{"formula": "zincblende InN", "xc": "LDA", "shear modulus (VRH average) [GPa]": 56.03, "aggregate Young's modulus Y (VRH) [GPa]": 149.2, "elastic constant C11 [GPa]": 186.9, "elastic constant C12 [GPa]": 127.6, "elastic constant C44 [GPa]": 85.70, "ν_VRH": 0.331}
{"formula": "WCrS2Se2", "sg": "P3m1", "case": "-3% biaxial strain in the (0001) plane", "xc": "HSE06", "computed energy gap [eV]": 1.0}
{"formula": "MgSnSeTe", "sg": "P4/mmm, #123", "case": "-0.75% uniaxial strain along [110]", "xc": "PBE", "cell parameter a [Å]": 4.214, "cell parameter along the c axis [Å]": 6.112, "volumetric mass density [g/cm^3]": 5.350, "average nearest-neighbor distance [Å]": 2.966, "distance from magnesium to the closest atom in its first coordination shell [Å]": 2.966, "longest center-to-vertex distance in the Mg coordination polyhedron [Å]": 3.056}
{"formula": "ordered Ta₀.₅Nb₀.₅MoCo₆", "sg": "P6̄m2, #187", "xc": "LDA", "remark": "doubtful: it includes the strain energy of another functional's geometry", "formation energy [eV/atom]": -0.2}
{"formula": "Al₆PAs₅", "sg": "P3m1, #156", "case": "on the lattice of Ga6PAs5", "xc": "PBE", "average nearest-neighbor distance [Å]": 2.459, "mean distance d_avg of the 4 nearest atoms from the Al site [Å]": 2.471}
{"formula": "NaNbO3", "sg": "Amm2", "case": "-2% uniaxial strain along [010]", "xc": "PBE", "V/N [A^3/atom]": 13, "measured": "unstrained NaNbO3 (Pbcm): volume = 11.88 Å³/atom (diffraction)"}
{"formula": "phenacite-type Ge₃N₄", "case": "-1% uniaxial strain along [0001]", "xc": "HSE06@PBE", "computed energy gap [eV]": 3.3}
{"formula": "Ti₃W₃Ru₇", "sg": "R3m, #160", "case": "-2.4% biaxial strain in the (0001) plane", "xc": "PBEsol", "cell parameter a [Å]": 4.894, "cell parameter along the c axis [Å]": 27.04, "volumetric mass density [g/cm^3]": 12.46, "average nearest-neighbor distance [Å]": 2.563, "distance from tungsten to the closest atom in its first coordination shell [Å]": 2.764, "longest center-to-vertex distance in the W coordination polyhedron [Å]": 3.103}
{"formula": "PtSSe", "case": "2D form, +1.5% biaxial strain in its plane", "xc": "GFN1-xTB (tight binding)", "elastic strain energy [meV atom⁻¹]": 3.955, "mean in-plane 2D stress (positive = tensile) [N/m]": 1.063}
{"formula": "ordered PbS₀.₂Te₀.₈", "sg": "I4/mmm, #139", "xc": "PET-OMat-S (machine-learned potential)", "formation energy [eV/atom]": -0.4}
{"formula": "Ag₂CoMnO₄", "sg": "I4̄m2, #119", "xc": "PW91", "V/N [A^3/atom]": 12}
{"formula": "Fe", "sg": "I4/mmm, #139", "case": "+4.5% shear strain between [100] and [001]", "xc": "PBE", "mean density of states in a window of roughly ±0.4 eV centred on E_F [states/eV per atom]": 1.290, "maximum site-projected spin moment [μ_B]": 1.587, "elastic strain energy [meV atom⁻¹]": 10.97, "shear stress τ [GPa]": 7.354, "measured": "unstrained Fe (γ, Fm-3m): ordered moment = 0.7 μB (for Fe, neutron diffraction)"}